DFT results

compound; space group; case; observed; theory; mean atomic volume [Å^3/atom]
C4H10N2O2; Pnma; +1.6% biaxial strain in the (100) plane; unstrained C4H10N2O2 (Pnma): volume = 10.03 Å³/atom (293 K, diffraction); r2SCAN+D4; 9.5
CrPd3; I4/mmm; -2.4% biaxial strain in the (001) plane; -; SevenNet-l3i5 (machine-learned potential); 14.7
Na2GaI3; C2/m, no. 12; ordered Immm structure; -; r2SCAN; 34.5
Na2AgP; Cmcm, no. 63; -; -; PET-OMAD-S (machine-learned potential); 21.2
Sn4GeTe5; I4, no. 79; (001) in-plane biaxial strain of +3%; -; PBEsol; 31.8
HgSnZn2Te4; C2/m, no. 12; -; -; PET-OMAD-S (machine-learned potential); 25.6
KHI2; R-3m, no. 166; -; -; PBEsol; 45.0
Ti5Ni6Al; Immm, no. 71; -; -; PBEsol; 12.9
Co5Pd4; I4/mmm; -; -; r2SCAN; 12.9
RaSrCaFeS6; F-43m, no. 216; -; -; PBEsol; 22.7
SeO2Cl2; Fdd2, no. 43; -; -; rev-vdW-DF2; 22.7
YZrTaO6; P-31c, no. 163; -; -; SevenNet-l3i5 (machine-learned potential); 13.6
MnAl6; Cmcm, no. 63; uniaxial strain ∥ [001]: -2.25%; -; r2SCAN; 14.8
TiV3In2Si2; P3m1; -; -; r2SCAN+D3(BJ); 16.9
Zr2CuAs2; P63/mmc, no. 194; -; -; r2SCAN; 18.0
BaTa2Se2S4; Cm, no. 8; external pressure of 2 GPa; -; PBEsol; 25.9
Mo3Ru3Ga2; R3m, no. 160; (0001) in-plane biaxial strain of +1%; -; r2SCAN; 14.6
Cd4SnSe5; I4/mmm, no. 139; -; -; BEEF-vdW; 25.2
cubic perovskite BaFeO3; -; uniaxial strain ∥ [001]: -1.2%; unstrained BaFeO3 (R3m): volume = 13.08 Å³/atom (293 K, diffraction); PBEsol; 11.8
La2ZnPtO6; C2/m; -; -; PBEsol; 12.4
Ni4SiGe3; Pm, no. 6; (010) in-plane biaxial strain of -1.5%; -; PBEsol; 12.7
VSiC2; R3m, no. 160; -; -; r2SCAN-L; 11.0
wurtzite cadmium telluride; -; (10-10) in-plane biaxial strain of -1.6%; unstrained CdTe (F-43m): volume = 34.01 Å³/atom (diffraction); r2SCAN; 34.7
AlAsS2; P2/c, no. 13; -; -; r2SCAN; 19.5